- zinc(II) oxide (space group P6₃mc, no. 186), biaxial ε_∥ = -1%, (112̄0) plane: Tersoff (force field) V/N 11.7 Å^3/atom
- ordered AlAs₀.₄Sb₀.₆ (space group I4̄m2, no. 119), biaxial ε_∥ = -1%, (001) plane: DFT-r2SCAN strain perpendicular to the (001) plane 0.945 %
- Ba₃Sc₄O₉ (space group R3̄, no. 148), biaxial ε_∥ = +3%, (112̄0) plane: rigid-ion Morse (force field) V/N 15.2 Å^3/atom
- Cs2HgIBr3 (space group Immm): DFT-PBEsol computed VBM–CBM gap 0.61 eV
- In₄PAs₂Sb (space group I4̄, no. 82): DFT-PBEsol (remark: without LO-TO splitting) highest-frequency Γ mode without LO–TO splitting 293 1/cm
- CaScCu₂Ga₂ (space group P3̄m1, no. 164): SevenNet-0 (machine-learned potential) lowest zone-center optical phonon frequency (negative if imaginary) 77.34 1/cm
- Mn₆GaSn₂Si₃ (space group Cmmm, no. 65), external pressure of 4 GPa: DFT (LDA) net magnetization 0.44 μB/atom
- ordered MgTe₀.₅Se₀.₅ (space group P4/mmm, no. 123), 3/3 SL: DFT-HSE06 computed VBM–CBM gap 1.43 eV
- Sr₂AuSi (space group Amm2, no. 38): MACE-MPA-0 (machine-learned potential) isotropic shear modulus μ (Hill approximation) 19.09 GPa, polycrystalline Young's modulus (Hill) 49.16 GPa, ν_VRH 0.288, speed of sound (longitudinal, polycrystalline) 3.379 km s⁻¹, polycrystalline shear wave velocity 1.844 km s⁻¹, Debye characteristic temperature from elastic data 197.9 K
- Sr2AlNbO6 (space group Fm-3m): evGW0@r²SCAN lowest photon energy hν with α ≥ 10 μm⁻¹ 5.892 eV, R(589 nm) 11.24 %, refractive index at 589 nm 2.009, optical constant k at λ = 589 nm 0.000, refractive index at 193 nm 3.201, optical constant k at λ = 193 nm 0.887
- CaZnGa₂Al (space group I4̄m2, no. 119), (001) plane strained biaxially by +3%, remaining dimensions unchanged: DFT-HSE06 computed VBM–CBM gap 0.00 eV
- antimony(III) oxyfluoride (space group R3̄m, no. 166): DD-r²SCANH computed VBM–CBM gap 5.51 eV
- Au2SiSb (space group R3m): rev-vdW-DF2 formation energy 0.09 eV per atom
- Mn₂InGe (space group P4/mmm, no. 123): DFT-HSE06 (remark: doubtful: it relaxed to a cell whose proportions differ from the given one's by over 8%) lowest zone-center optical phonon frequency (negative if imaginary) 68.36 1/cm
- zincblende boron phosphide, -2.4% strain along the [001] axis, no transverse cell relaxation: DFT-r2SCAN strain-induced change in total energy 7.713 meV atom⁻¹, σ (uniaxial, tension positive) -8.902 GPa
- chalcopyrite cadmium tin arsenide, (100) plane strained biaxially by -1.5%, remaining dimensions unchanged: DFT-HSE06 computed VBM–CBM gap 0.40 eV; vs observed: unstrained CdSnAs2 (I-42d): band gap = 0.26 eV